Simulation summary

As measured, Co2B (I4/mcm) has a volume of 8.85 Å³/atom (diffraction). HSEsol predicts that Co₂B (I4/mcm, no. 140) has a volume of 8.4 Å³/atom.
Experiment gives SrZrO3 (Pnma) a volume of 13.79 Å³/atom (diffraction). DFT (PBEsol) predicts that SrZrO₃ (R3c, no. 161) has a volume of 13.7 Å³/atom.
DFT-LDA predicts that Rh₃Al (I4/mmm, no. 139) has a volume of 13.3 Å³/atom.
DFT-LDA predicts that SrSbNO2 (Ima2) has a volume of 13.2 Å³/atom.
DFT (PBEsol) gives GePb₃C₃Sn (R3m, no. 160) a volume of 20.5 Å³/atom.
Experiment gives ZnS (R3m) a volume of 19.85 Å³/atom (15-layer polytype, diffraction). PET-OMat-S+D3(BJ) (machine-learned potential) gives 15R-ZnS (R3m, no. 160) a volume of 19.5 Å³/atom.
In the lab, unstrained AgAlO2 (P63/mmc) shows a volume of 11.09 Å³/atom (diffraction). DFT (PBEsol) predicts that 2H delafossite AgAlO₂ (+2.25% uniaxial deformation along [11̄00]) has a volume of 11.1 Å³/atom.
r2SCAN meta-GGA predicts that YAu₃B₂ (P6/mmm, no. 191) has a volume of 15.5 Å³/atom.
HISS gives LaCu₂Ga₃ (P6/mmm, no. 191) ((101̄0)-plane biaxial strain: -0.8%) a volume of 17.3 Å³/atom.
DFT (PBEsol) gives ScGaN₂ (R3m, no. 160) a volume of 12.8 Å³/atom.
DFT-LDA predicts that AgCd2InS4 (I-42m) (at 1.5 GPa) has a volume of 22.9 Å³/atom.
rSCAN predicts that TlGa₃Al₂P₆ (P3m1, no. 156) (remark: doubtful: the cell isn't fully relaxed) has a volume of 21.4 Å³/atom.
r2SCAN meta-GGA predicts that LiCuTe (F4̄3m, no. 216) has a volume of 20.0 Å³/atom.
r2SCAN meta-GGA gives CuSbS (C2/m, no. 12) (under an applied pressure of 3 GPa) a volume of 20.3 Å³/atom.
DFT (PBEsol) gives Li₃SeF (Pm3̄m, no. 221) a volume of 12.3 Å³/atom.
r2SCAN meta-GGA predicts that Mg₂CdZnO₄ (P4̄2m, no. 111) has a volume of 12.8 Å³/atom.